DFT results

(11-20) rhombohedral Ga3Al2As2Sb3 surface in R3m, #160, d_slab = 6.4 Å | DFT (LDA) | ionization energy: 5.02 eV
copper(I) chloride, slab model of the (110) surface, ~9 Å thick, outermost Cl replaced by Br | hybrid DFT (HSE06) | ionization energy: 6.23 eV
monoclinic HfO2 in P21/c, (010) surface, 10.3 Å film | HSE06@PBE | ionization energy: 4.84 eV
monoclinic BiSb3Se3Te3 in Cm, #8, free-standing 2D crystal, 1-layer | DFT (r2SCAN) (remark: doubtful) | ionization energy: 5.70 eV
(111) silicon-I surface, d_slab = 9.4 Å, hydrogen termination | DFT (PBEsol) | ionization energy: 4.78 eV
(010) monoclinic GaAl2As2P surface in Cm, #8, d_slab = 10.0 Å | DFT (PBE) | ionization energy: 5.31 eV
(11-20) rhombohedral cesium oxide surface in R-3m, #166, d_slab = 10.7 Å | DFT (PBE) | ionization energy: 2.11 eV
ZnTe in P63mc, (10-10) surface, 3.7 Å film | HSE06@PBE | ionization energy: 5.93 eV; vs experiment: ZnTe (cubic): ionisation energy = 5.76 eV (298 K, photoelectric threshold)
(010) monoclinic In2GaSb2As surface in Cm, #8, d_slab = 6.7 Å | DFT (r2SCAN) | ionization energy: 4.95 eV
(010) monoclinic Na2Bi2S3Te surface in Cm, #8, d_slab = 10.4 Å | RPBE | ionization energy: 4.63 eV
(110) cubic potassium hexafluorosilicate surface in Fm-3m, #225, d_slab = 11.7 Å | DFT (r2SCAN) | ionization energy: 8.79 eV
(010) monoclinic dicopper tin trisulfide surface, d_slab = 5.7 Å | r²SCAN+rVV10 | ionization energy: 5.05 eV; vs experiment: Cu2SnS3 (Cc): ionisation energy = 5.18 eV (powder, photoemission yield spectroscopy)
hexagonal WSeTe in P6_3mc, #186, free-standing 2D crystal, N = 3 layers | rev-vdW-DF2 (remark: doubtful) | ionization energy: 5.53 eV
MnTiI6 in R3, sheet, 1 layer | DFT (LDA) | ionization energy: 5.66 eV
wurtzite AlAs in P63mc, (11-20) surface, 4.0 Å film | PBE0@PBE | ionization energy: 6.53 eV; vs experiment: AlAs (F-43m): ionisation energy = 6 eV
(0001) hexagonal germanium dioxide surface, d_slab = 5.6 Å | DFT (PBE) | ionization energy: 7.94 eV